First-principles data

| crystal | space group | system | expt. | method | remark | result |
|---|---|---|---|---|---|---|
| (010)-oriented LaBrI$_2$ surface | No. 11 | film 11.4 angstroms in thickness | - | GGA-PBEsol | - | conduction band minimum below the vacuum level 3.57 eV |
| Ge8Se2TeS5 | Cm | - | - | GW (G0W0@HSE06) | doubtful | onset of the high-absorption region (α ≥ 10/μm) 0.910 eV; reflectance at 589 nm 62.85 %; RI at 589 nm 5.234; extinction coefficient k at 589 nm 4.182; RI at 193 nm 1.399; extinction coefficient k at 193 nm 2.118 |
| (100)-oriented AgPS surface | No. 62 | film 11.8 angstroms in thickness | - | MS-B86bl | doubtful: it includes the strain energy of another functional's geometry | surface energy per unit area 0.09 J/m2 |
| Hf5ZrO2 | C2 | - | - | SG4 | - | cell volume per atom 16.8 Å^3/atom |
| Hf-Ag-Zn compound HfAgZn | No. 107 | - | - | PET-OMAD-S (machine-learned potential) | - | elastic modulus C$_{44}$ 68.68 GPa; Poisson's ratio from the Hill-averaged bulk and shear moduli 0.352 |
| haydeeite (MgH$_6$Cu$_3$O$_6$Cl$_2$) | - | neutral oxygen vacancy (V$_{\mathrm{O}}$), 36-site supercell | - | PBE0-1/3 | - | calculated HOMO-LUMO energy gap ΔE$_{HL}$ 3.167 eV; total spin moment m$_s$ of the cell 4 μB; maximum local spin moment 0.787 μB |
| Co-Pd-Pt compound Co$_4$PdPt$_3$ | No. 8 | - | - | PET-OMat-S (machine-learned potential) | - | θ$_D$^el 310.4 K |
| Ca-Pd-Au compound Ca$_2$Pd$_2$Au$_3$ | No. 12 | (001) surface, film 19.2 angstroms in thickness | - | r²SCAN | - | vacuum work function 4.33 eV |
| scandium indium selenide ScInSe$_2$ | No. 160 | (11-20) surface, film 3.8 angstroms in thickness | - | MVS | - | conduction band minimum below the vacuum level 3.54 eV |
| Ag$_4$Cd$_2$Sn$_2$Te$_7$Se | No. 1 | pair in the close arrangement | - | HSE | - | minimum Se–Se separation 4.567 Å |
| Sc3ZnGa3Ge2 | P-62m | (10-10) surface, 11.8 Å film | - | DFT-LDA | - | vacuum work function 3.57 eV |
| Ca3Rh8In | Cm | neutral Ca vacancy (next to 3 Ca, 1 In and 12 Rh), 36-atom cell, from the pure elements | - | r²SCAN | - | formation energy 2.96 eV |
| Hf3Au2CuAl3 | P-62m | - | - | r²SCAN | - | ΔH$_f$ -0.56 eV per atom |
| chromium silver zinc sulfide Cr$_4$AgZnS$_8$ | No. 119 | neutral zinc on the chromium site (Zn$_{\mathrm{Cr}}$), 28-site supercell | - | HSE | - | electronic DOS in a window of about ±0.4 eV centered on the Fermi energy 0.230 states/eV per atom; near-E$_F$ spin polarization 53.89 %; total spin moment m$_s$ of the cell 18.13 μB; maximum local spin moment 2.906 μB |
| scandium titanium antimonide Sc$_4$TiSb$_5$ | - | (001) surface slab, ~14 Å slab cut parallel to {100} of the cubic parent structure, with Y occupying the outermost Sc sites | - | r²SCAN | - | vacuum work function 4.00 eV |
| magnesium lanthanum iridium germanide MgLaIrGe$_2$ | No. 119 | (100) surface, film 10.4 angstroms in thickness | - | r²SCAN | - | mean distance to the closest neighbouring atom 2.619 Å; slab thickness between the outermost nuclei 8.972 Å; minimum nearest-neighbour distance 2.434 Å |
| titanium zinc arsenide Ti$_6$ZnAs$_2$ | No. 189 | (10-10) surface, film 5.9 angstroms in thickness | - | SCAN+rVV10 | - | electronic DOS in a window of about ±0.2 eV centered on the Fermi energy 1.861 states/eV per atom |
| strontium palladium copper silicide Sr$_2$Pd$_4$CuSi$_3$ | No. 115 | antimony at the silicon position (Sb$_{\mathrm{Si}}$) (4-fold site), substituted fraction x = 1/12 | - | r²SCAN | - | substitutional energy -0.43 eV |
| ordered CdS$_{0.25}$Se$_{0.75}$ | No. 25 | neutral fluorine interstitial (F$_{\mathrm{i}}$), 32-atom cell, μ$_i$ = μ$_i$(pure element) | - | GGA-PBEsol | - | formation energy -1.66 eV |
| cobalt silicide Co$_3$Si | No. 59 | - | - | r²SCAN | - | cell volume per atom 10.6 Å^3/atom |
| Ir-Rh compound Ir$_8$Rh | No. 139 | (100) surface, film 16.2 angstroms in thickness | - | r²SCAN | - | surface energy per unit area 3.23 J/m2 |
| (111)-oriented AuCu3-type YPd$_3$ surface | - | film 11.7 angstroms in thickness | - | MS1 | doubtful: it includes the strain energy of another functional's geometry | surface energy per unit area 1.46 J/m2 |
| NiAgCu2In8 | C222 | Co substituting for Cu (next to 8 In and 2 Ni), 1 in 6 | - | BEEF-vdW | - | electronic DOS in a window of about ±0.4 eV centered on the Fermi energy 0.424 states/eV per atom |
| Mg2Ga | R32 | neutral Mg vacancy (next to 4 Ga and 8 Mg), 24-atom cell | - | HSEsol | - | electronic DOS in a window of about ±0.4 eV centered on the Fermi energy 0.329 states/eV per atom |
| silver copper fluoride AgCuF$_6$ | No. 148 | - | - | r²SCAN | - | cell volume per atom 12.5 Å^3/atom |
| (001)-oriented Nb$_4$SbSe$_8$ surface | No. 216 | film 15.8 angstroms in thickness | - | r²SCAN | - | electronic DOS in a window of about ±0.2 eV centered on the Fermi energy 0.427 states/eV per atom |
| tetragonal lanthanum vanadate | - | gallium at the vanadium position (Ga$_{\mathrm{V}}$), substituted fraction x = 1/6 | undoped LaVO4 (monoclinic monazite, P21/c): band gap = 3.4 eV (powder, 300 K, diffuse reflectance) | DD-RSH-CAM | - | calculated largest energy gap near the Fermi level 2.934 eV; calculated HOMO-LUMO energy gap ΔE$_{HL}$ 0.000 eV; total spin moment m$_s$ of the cell 2 μB; maximum local spin moment 0.486 μB |
| scandium tantalum niobium carbide Sc$_3$Ta$_2$NbC$_6$ | - | (010) surface slab, t$_{film}$ ≈ 14 Å, surface ∥ parent {11-20}_hex, Zr replacing the outermost Sc | - | GGA-PBEsol | - | vacuum work function 3.89 eV |
| Pb3Sn3SeTe5 | P2/m | neutral Sn vacancy (next to 1 Se and 5 Te), 24-atom cell | - | HSE | - | calculated largest energy gap near the Fermi level 0.336 eV; calculated HOMO-LUMO energy gap ΔE$_{HL}$ 0.000 eV |
| molybdenum cobalt germanide MoCoGe | - | (001) surface slab, approximately 14 Å thick, indexed in the ordered unit cell, with Zr on the outermost Mo sites | - | r²SCAN | - | near-E$_F$ spin polarization 8.13 %; maximum local spin moment 1.252 μB |
| Cs2AgVS4 | Fddd | (010) surface, 17.4 Å film | - | HISS | - | calculated minimum direct band gap 2.371 eV |
| YScNb2O8 | C2 | Cl substituting for O (site 4 of 4), 1 in 16 | - | r²SCAN | - | total spin moment m$_s$ of the cell 1 μB; maximum local spin moment 0.691 μB |